Task: estimate the optB88-vdW result for a sheet of BeCl2 (P-3m1) (1 layer).
Answer: ionization energy 7.9 eV

Q: What does EAM (force field) give for a (11-20) slab of intermetallic AuAg6 (R-3, no. 148) (11.4 Å film)?
A: The surface energy is 1.1 J/m².

Task: estimate the HSE06@PBE result for Si (C2/m, no. 12).
Answer: calculated band gap 0.8 eV
When Si (Fd-3m) is measured, the band gap is 1.11 eV (300 K).

Task: estimate the r²SCAN result for an Y-on-Eu substitution in europium cadmium arsenide (EuCd2As2) (P-3m1, no. 164) (1 in 6) (remark: doubtful: it includes the strain energy of another functional's geometry).
Answer: substitution energy 0.9 eV

Task: estimate the PBE result for a (11-20) slab of GaBSb2 (R3m, no. 160) (6.1 Å film).
Answer: electron affinity 4.0 eV

Q: What does EAM (force field) give for a (110) slab of intermetallic Ti2AgCu (P4mm, no. 99) (8.9 Å film)?
A: The surface energy is 1.3 J/m².

Task: estimate the rVV10 result for WMo2VS3O5 (Cm, no. 8) (remark: doubtful: it includes the strain energy of another functional's geometry).
Answer: formation energy -1.6 eV per atom

Task: estimate the PBE result for the (100) surface of TiVGe2 (Imm2) (4.8 Å film).
Answer: work function 3.9 eV

Q: What does r2SCAN+rVV10 give for a neutral Co-site vacancy (site 1 of 2) in intermetallic TiMoCo6 (P-6m2, no. 187) (24-atom cell)?
A: The density of states within about 0.4 eV of the Fermi level is 0.992 states/eV per atom.

Q: What does PET-MAD-S 1.6 (machine-learned potential) give for CsRbRe2N4F4 (C2, no. 5) (remark: doubtful: the cell and its end members may not have kept one structure)?
A: The energy of mixing from CsReN2F2 and RbReN2F2 in the C2/c structure is 3.074 meV/atom.

Task: estimate the PBE result for a Zn-on-Mn substitution in sodium manganese oxide (NaMnO2) (P2/c, no. 13) (1 in 8).
Answer: substitution energy 1.5 eV

Q: What does PBE+rVV10L give for 3R-WS2 (R3m)?
A: The hole mass (harmonic mean over directions) is 0.672 m_e.
Measurements on WS2 (single layer, P63/mmc) find a hole mass of 0.4 m_e (monolayer, film, 110 K, ARPES).

Task: estimate the PBEsol result for titanium indium oxide (TiIn3O6) (R3, no. 146).
Answer: density 6.605 g/cm³, mean distance to the nearest neighbour 2.051 Å, lattice constant a 5.459 Å, lattice constant c 14.27 Å, mean distance from In to its 6 nearest neighbours 2.229 Å and mean distance from Ti to its 6 nearest neighbours 2.020 Å

Q: What does PBE give for BC8 Sn?
A: The volume is 34 Å³ per atom.
Experimentally, Sn (I41/amd) has a volume of 27.06 Å³/atom (298 K, diffraction).

Q: What does r²SCAN give for a 2D slab of WSeTe (P63mc, no. 186) (3 layers) (remark: doubtful)?
A: The electron affinity is 5.3 eV.

Q: What does SevenNet-l3i5 (machine-learned potential) give for a (11-20) slab of barium platinum antimonide (BaPtSb) (P-6m2, no. 187) (6.8 Å film)?
A: The surface energy is 0.5 J/m².

Task: estimate the PBEsol result for 3R-CaSi2 (R-3m) (remark: doubtful: the average over energy may be far from the value at the Fermi level itself, and can even change the other way).
Answer: density of states within about 0.4 eV of the Fermi level 0.225 states/eV per atom

Task: estimate the SCAN result for hafnium titanium oxide (HfTi3O8) (Immm, no. 71).
Answer: calculated widest gap near the Fermi level 2.278 eV and calculated gap between filled and empty levels 2.278 eV

Q: What does PBE give for GaAlNP (P3m1, no. 156)?
A: The lowest optical phonon at the zone centre (negative if imaginary) is 112.0 cm⁻¹.

Q: What does PBE give for CaZn2Sb2 (P-3m1) (remark: doubtful)?
A: The density of states within about 0.2 eV of the Fermi level is 0.040 states/eV per atom.

Task: estimate the PBE result for a (100) slab of InGa2PAs2 (I-4m2, no. 119) (8.1 Å film).
Answer: ionization energy 4.9 eV

Q: What does r²SCAN give for P substituting for C in Si3C2Ge (Imm2) (25% P)?
A: The density of states within about 0.4 eV of the Fermi level is 0.146 states/eV per atom.

Q: What does GFN1-xTB (tight binding) give for In2PAs (Cm)?
A: The volume is 27 Å³ per atom.

Task: estimate the GFN1-xTB (tight binding) result for a neutral Si vacancy (site 5 of 8) in GeSi4 (R3m) (30-atom cell).
Answer: calculated gap between filled and empty levels 0.000 eV

Q: What does r2SCAN+D3(BJ) give for a (11-20) slab of Cd3Zn2S3Se2 (R3m, no. 160) (6.1 Å film) (remark: doubtful: it includes the strain energy of another functional's geometry)?
A: The surface energy is 0.6 J/m².

Task: estimate the r2SCAN+rVV10 result for anti-NiAs-type NbN.
Answer: formation energy -1.4 eV per atom
When NbN (phase not stated) is measured, the formation enthalpy is -56.2 kcal/mol (298 K).

Q: What does PBE give for a (10-10) slab of L11 NiCu (R-3m, no. 166) (5.1 Å film)?
A: The density of states within about 0.2 eV of the Fermi level is 1.098 states/eV per atom, the spin polarisation near the Fermi level is -57.24 % and the largest spin moment on one atom is 0.645 μB.

Task: estimate the PET-OMat-S (machine-learned potential) result for a Bi-on-Sn substitution (site 2 of 3) in tin silicide (Sn3Si7) (R3m, no. 160) (1 in 12).
Answer: substitution energy 1.0 eV

Task: estimate the PBE result for a 2D slab of BiSbS3.
Answer: lattice constant a 3.986 Å, lattice constant b 6.914 Å, mean distance to the nearest neighbour 2.729 Å, height between the outermost atoms 6.600 Å and mean distance from S to its 3 nearest neighbours 2.793 Å

Q: What does r2SCAN+rVV10 give for a neutral Ga vacancy (site 1 of 2) in GaSc2N3 (P3m1) (36-atom cell)?
A: The calculated widest gap near the Fermi level is 0.917 eV and the calculated gap between filled and empty levels is 0.364 eV.

Q: What does PBEsol give for Cu3Al2 (C2/m)?
A: The lattice constant a is 8.624 Å, the lattice constant b is 2.952 Å, the lattice constant c is 6.303 Å, the density is 6.433 g/cm³, the mean distance to the nearest neighbour is 2.519 Å and the β of the conventional cell is 128.1 °.
As measured, Cu3Al2 (δ) has a density of 6.25 g/cm³.

Task: estimate the LDA result for a neutral Cd-site vacancy (site 1 of 3) in cadmium zinc oxide (Cd5ZnO6) (P-3m1, no. 164) (36-atom cell) (remark: doubtful: the moment doesn't fit the electron count, so bands are partly filled on this k-mesh).
Answer: net spin moment of the cell 1.004 μB and largest spin moment on one atom 0.098 μB